Computed values

At the DD-r2SCANH level, V2MoO8 in Cmm2 (uniaxial strain ε = +2% along [100]) shows a calculated bandgap of 2.52 eV.

At the r2SCAN+rVV10 level, CaVBr5Cl in P1 shows a calculated bandgap of 0.44 eV.

According to r2SCANh, ZrTiTe4Br4 in C2 has a calculated bandgap of 0.89 eV.

According to HSE06, Si3CSn2 in Imm2 (+1.5% biaxial strain in (100), no Poisson relaxation) has a calculated bandgap of 0.00 eV.

At the GLLB-SC level, half-Heusler TaRuSb (uniaxially strained by +3.6% along [001], zero transverse strain) shows a calculated bandgap of 1.20 eV.

At the SCAN level, B2 RhAl in Pm-3m (+2% biaxial strain in (111), no Poisson relaxation) shows a calculated bandgap of 0.00 eV.

According to HSE06+D3, ZrSe2Br2 in C2/m (ε_biax = -1.2% in the (001) plane) has a calculated bandgap of 2.09 eV.

According to MGGAC, RbIrSe2 in R3m has a calculated bandgap of 1.85 eV.

At the rev-vdW-DF2 level, Si2N2O in Cmc2_1 (uniaxial strain ε = -1% along [001]) shows a calculated bandgap of 5.00 eV.

According to r2SCAN, K2Rb2SeSO6 in P3m1 has a calculated bandgap of 4.73 eV.

According to HSEsol, BaNiIn in P-6m2 has a calculated bandgap of 0.00 eV.

According to HSE06, ZrRh2 in Fd-3m has a calculated bandgap of 0.00 eV.

According to HSE06, CuAu-I-type IrMn (uniaxial strain ε = +1.5% along [001]) has a calculated bandgap of 0.00 eV.

At the r2SCAN+D4 level, AlPSiSe in P3m1 (fixed AlAsSiSe cell) shows a calculated bandgap of 1.04 eV.

At the HSE06+D3(BJ) level, GeBiTe2Se in C2 (ε_biax = -1% in the (001) plane) shows a calculated bandgap of 0.39 eV.

According to WC, MgTiRu2 in P4/mmm has a calculated bandgap of 0.00 eV.

At the BLYP level, Rb2SeBr4 in I4/mmm (ε_biax = +2% in the (110) plane) shows a calculated bandgap of 1.67 eV.

At the HSE06 level, BeZn5Te6 in P3m1 shows a calculated bandgap of 2.44 eV.

According to rMS-RPBEl, D03 Fe3Ga in Fm-3m (at 6 GPa) has a calculated bandgap of 0.00 eV.

At the rVV10 level, SrAgZnGa2 in I-4m2 shows a calculated bandgap of 0.00 eV.

According to r2SCAN, ScCoFeGe2 in I-4m2 (ε_biax = -2.25% in the (001) plane) has a calculated bandgap of 0.00 eV.

According to LDA, Ca6HfSe7S in I4mm has a calculated bandgap of 1.56 eV.

According to evGW@r2SCAN, NaAgF2 in P2_1/m (uniaxial strain ε = +2% along [100]) has a calculated bandgap of 4.39 eV.

As measured, unstrained LaScO3 (Pnma) has a band gap of 6.0 eV (onset of optical conductivity). According to evGW0@r2SCAN, orthorhombic LaScO3 in Pnma (+2.4% uniaxial strain along [010]) has a calculated bandgap of 7.04 eV.

According to HSE06, SrZrAu2 in P4/mmm (fixed SrZrPt2 cell) has a calculated bandgap of 0.00 eV.

At the HISS+SOC level, Sn2Cd2ZnTe5 in R3m shows a calculated bandgap of 0.86 eV.

In experiments on ZnSe (F-43m), the band gap is 2.7 eV (bulk). At the r2SCAN+D3(BJ) level, ZnSe in P6_222 shows a calculated bandgap of 1.32 eV.

At the HSE06 level, Ni2AgGa in I4/mmm shows a calculated bandgap of 0.00 eV.

According to HSE06, LiAgGa2Se3Te in P1 has a calculated bandgap of 2.18 eV.

According to HSE12, Ta4Pd5Au in Cmmm has a calculated bandgap of 0.00 eV.

At the HSE06 level, HgInSe in P-6m2 shows a calculated bandgap of 0.68 eV.

As measured, WSSe (R3m) has an optical gap of 1.84 eV (film, 1 layer, photoluminescence band centre). At the GFN1-xTB (tight binding) level, WSSe in R3m (ε_biax = +1.5% in the (0001) plane) (remark: doubtful: it relaxed to a cell whose proportions differ from the given one's by over 8%) shows a calculated bandgap of 1.42 eV.